HfTi3O8 in Cm, +2% biaxial strain in the (001) plane by PET-OMat-S (machine-learned potential) → volume 12.6 Å³/atom
high-pressure clinoenstatite (MgSiO3) in C2/c by PET-MAD-S 1.6 (machine-learned potential) → volume 10.1 Å³/atom; vs lab value: MgSiO3 (Pbca): volume 10.39 Å³/atom (diffraction)
Mo$_2$Ru$_7$Co$_3$ in Pm by r2SCAN+rVV10 → density of states within about 0.4 eV of the Fermi level 0.889 states/eV per atom, spin polarisation near the Fermi level -9.35 %, largest spin moment on one atom 1.559 μB
ZrAgGa in P6$_3$/mmc by DFT (PBEsol) → energy of formation -0.37 eV/atom
Sc$_6$AlSn in P4/mmm by DFT (PBEsol) → volume 21.4 Å³/atom
2H-strontium nickelate, +2.4% equibiaxial strain in (11-20), other strain components zero by r2SCAN meta-GGA (remark: doubtful) → mean electron mass 1.47 m_e
C6H12N4O8Sn in P-1 by MS1 (remark: doubtful: it includes the strain energy of another functional's geometry) → energy of formation -0.29 eV/atom
Cd$_2$Sn$_2$Se$_3$Te in P4mm by r2SCAN meta-GGA → density 6.464 g/cm³, mean distance to the nearest neighbour 2.860 Å, lattice constant a 4.218 Å, lattice constant c 11.94 Å, mean distance from the Cd site to its 6 nearest neighbours 2.963 Å
Sc$_3$In$_2$Al$_2$N$_7$ in R3m by DFT (PBEsol) → volume 10.7 Å³/atom
V$_4$Nb$_5$ in I4/mmm by PET-OMat-S (machine-learned potential) → lowest optical phonon at the zone centre (negative if imaginary) 89.80 cm⁻¹
Ca$_5$Cd$_2$ in C2/c by DFT-LDA (remark: doubtful: it includes the strain energy of another functional's geometry) → energy of formation -0.19 eV/atom
KMgAsO4 in I-4 by HSE06 hybrid DFT → theoretical band gap 5.81 eV